DFT results

compound, symmetry, functional, remark, total magnetic moment per atom [μB/atom], measured
Ga₃Al₂As₅, Cm, r2SCAN meta-GGA, -, 0.00, -
Na₂GeP₂Se₆, P312, r²SCAN+rVV10, -, 0.00, -
TlAlF₆, R-3, PBE0, -, 0.00, -
CsRbTc₂I₆, Fm-3m, r²SCAN+rVV10, -, 0.00, -
Rb2NbVCl6, P-3m1, r²SCAN+U+rVV10, -, 0.00, -
Ba₂FeReO₆, P-6m2, r2SCAN meta-GGA, -, 0.00, "Ba2FeReO6 (double perovskite, Fm-3m): saturation moment per atom 0.302 μB (polycrystal, at 6 T, low temperature, SQUID magnetometry)"
RbInBr2, R-3m, r²SCAN+rVV10, -, 0.00, -
LiZrSe₂, P-3m1, r2SCAN meta-GGA, -, 0.00, -
EuB₃O₆, R3, r2SCAN meta-GGA, -, 0.60, -
L12 PaIr₃, -, r2SCAN meta-GGA, -, 0.00, -
MnFe₂F₉, P4/mmm, DFT (PBE), -, 0.01, -
GdPtSi2, Cmcm, r2SCAN meta-GGA, -, 0.00, -
BaFeAlH₆, P312, r2SCAN meta-GGA, -, 0.00, -
NbVBr₂Cl₄, C2, r²SCAN+U+rVV10, -, 0.00, -
NaNH2, I-4, r2SCAN meta-GGA, -, 0.00, -
Ca5Mn2Sn2Te3, I4/mmm, r2SCAN meta-GGA, -, 0.00, -
CdVO3, Pnma, r²SCAN+rVV10, the magnetic order is undecided, 0.20, "net moment 0.2 μB/atom (roughly, at 2 K, by SQUID magnetometry, on a polycrystal)"
RbPrSe2, R-3m, DFT (PBE), 4f moments left out, 0.00, -
LiCoMoCl₆, Pnn2, r²SCAN+rVV10, -, 0.00, -
NiPCl₇, P6₃, r2SCAN meta-GGA, -, 0.22, -
cubic perovskite CsHgF₃, -, DFT (PBE), -, 0.00, -
Ni₃B₂, Fm-3m, r2SCAN meta-GGA, -, 0.00, -
Cs2LiLaBr6, R-3m, r²SCAN+rVV10, -, 0.00, -
SrBi₂Te₄, R-3m, r²SCAN+rVV10, -, 0.00, -
MoO₂(OH)₂, Fmm2, r²SCAN+D4, -, 0.00, -
LaH3, Fm-3m, r²SCAN+rVV10, -, 0.00, -
Li₄FeNiSi₆, P-3m1, r2SCAN meta-GGA, -, 0.00, -
YFe₂, P6₃/mmc, r2SCAN meta-GGA, -, 1.29, "YFe2 (cubic, Fd-3m): saturation moment per atom 0.967 μB (magnetization)"
Mg₂NiFeO₄, Imma, r²SCAN+U, -, 0.75, -
Hf₄NiAl₂, Cmmm, r2SCAN meta-GGA, -, 0.00, -
IrIn₄I, P4/nbm, r2SCAN meta-GGA, -, 0.00, -
SnGe₉, I-4, r2SCAN meta-GGA, -, 0.00, -